## Sn2Si3C4Ge (P3m1, No. 156)
HSE results
calculated bandgap: 0.00 eV

## SrH2CaO2BrCl (Cm, No. 8)
HSE results
calculated smallest direct gap: 6.013 eV

## Fr2BiP2 (Fmmm)
HSE results
volume per atom: 44.2 A^3/atom

## ReW2TaP4 (C2, No. 5)
SevenNet-0 (machine-learned potential) results
remark: without LO-TO splitting
highest optical phonon frequency at Γ: 320 1/cm

## MgCaSrPAs (Cmc2_1, No. 36), 1 GPa
HSE results
calculated bandgap: 1.78 eV

## LuMg2Sr (P4/mmm, No. 123)
LDA results
E_form: 0.00 eV per atom

## Cu2AlGaI8 (C2)
GGA-PBEsol results
remark: doubtful
electron band mass: 0.77 mₑ

## BaLi2SbP (I4mm, No. 107)
r²SCAN results
remark: doubtful: the gap is so narrow that the bands may be inverted
hole eff. mass (directional harmonic avg.): 0.381 mₑ

## Fr2MoAgI6 (Fm-3m)
optB88-vdW results
maximum local spin moment: 2.522 μB

## W2Mo2Se7S (Cm, No. 8)
r2SCAN+D3(BJ) results
highest Γ-point phonon frequency of the simulation cell: 412.8 1/cm
mixing enthalpy with respect to P-6m2 MoWSe4 and P-6m2 MoWS4: 6.101 meV atom⁻¹

## HfSc2SrO6 (R-3, No. 148)
GGA-PBEsol results
Hill shear modulus: 57.05 GPa
Hill-averaged Young's modulus: 144.6 GPa
elastic stiffness constant C11: 271.0 GPa
elastic stiffness constant C12: 85.64 GPa
elastic stiffness constant C13: 39.88 GPa

## SnGe7Si4 (P1), +0.8% biaxial strain in the (001) plane
WC results
remark: doubtful: the gap is so narrow that the bands may be crossed or inverted
calculated smallest direct gap: 0.105 eV

## wurtzite GaSb
WC results
volume per atom: 28.5 A^3/atom

## SnIrCa (P4/nmm, No. 129)
GGA-PBEsol results
E_form: -0.55 eV per atom

## Al3IrNiPt (P4mm, No. 99)
PBEsol+DMFT results
maximum long-time d-shell magnetic moment in the paramagnetic phase: 0.020 μB
largest equal-time local magnetic moment of any d shell: 0.920 μB
m*/m_band: 1.055

## Ga2TeSe (R3m, No. 160), +3% biaxial strain parallel to (0001), zero out-of-plane strain
SevenNet-l3i5+D3(BJ) (machine-learned potential) results
elastic strain energy: 13.69 meV atom⁻¹
average in-plane stress (σxx + σyy)/2 (tensile > 0): 2.536 GPa

## ZnBeSeTe (Pmm2, No. 25), +0.5% strain applied along the [001] axis
HSE results
calculated smallest direct gap: 2.326 eV

## MgBa2Te2F2 (P-4m2, No. 115)
HSE results
remark: without LO-TO splitting
highest optical phonon frequency at Γ: 308 1/cm

## KNaI2Cl4 (P-1)
GGA-PBEsol results
bulk elastic modulus: 10 GPa

## CoRh2Pt (I-4m2), on the lattice of RuRh2Pt
WC results
net magnetization: 0.62 Bohr magnetons per atom

## Mg2Cd2SeTe3 (P3m1, No. 156), shear strain of +4.5% between the [1-100] and [11-20] directions
LDA results
elastic strain energy: 2.837 meV atom⁻¹
shear stress τ: 0.614 GPa

## Pt3ZrMg2 (P4/mmm, No. 123)
HSE results
remark: doubtful
DOS near EF (about ±0.2 eV): 0.372 states/eV per atom

## ScPtGa (P63/mmc)
HISS+SOC results
DOS near EF (about ±0.2 eV): 0.262 states/eV per atom

## Ga9NAs8 (P31m, No. 157)
GFN1-xTB (tight binding) results
Hill shear modulus: 30.12 GPa
Hill-averaged Young's modulus: 77.26 GPa
elastic stiffness constant C11: 103.9 GPa
elastic stiffness constant C12: 40.67 GPa
elastic stiffness constant C13: 33.04 GPa
elastic stiffness constant C33: 112.2 GPa

## NbTa2CN2 (Pm, No. 6)
r²SCAN results
a: 5.202 Å
length of lattice vector b: 2.928 Å
lattice constant c: 5.279 Å
volumetric mass density: 11.73 g/cm³
average nearest-neighbour interatomic distance: 2.089 Å
conventional-cell β: 119.4 °

## Rh2MgCaN2 (P4/mmm, No. 123)
GGA-PBEsol results
E_form: -0.45 eV per atom

## SnCdSe2 (P4/mmm, No. 123)
r²SCAN results
volumetric mass density: 6.465 g/cm³
average nearest-neighbour interatomic distance: 2.922 Å
a: 4.135 Å
lattice constant c: 5.845 Å
mean Sn-site bond distance (CN = 6): 2.923 Å

## ZrNb2W3 (P4/mmm)
HISS results
remark: without LO-TO splitting
highest optical phonon frequency at Γ: 262 1/cm

## SrNaP (R-3m, No. 166)
PET-OMat-S (machine-learned potential) results
E_form: -0.77 eV per atom

## MoTiTaP3 (R3, No. 146)
r2SCAN+SOC results
E_form: -0.99 eV per atom

## LiO (P-62m, No. 189), +2% strain applied along the [1-100] axis
r²SCAN results
volume per atom: 8.1 A^3/atom
lab value: unstrained LiO (P63/mmc): volume 8.37 Å³/atom (diffraction)

## InZnCuTi (F-43m, No. 216)
GGA-PBEsol results
mean Fermi velocity ⟨vF⟩: 2.979 10⁵ m/s
Hill shear modulus: 40.11 GPa
Hill-averaged Young's modulus: 108.1 GPa
elastic stiffness constant C11: 143.4 GPa
elastic stiffness constant C12: 105.9 GPa
elastic stiffness constant C44: 66.42 GPa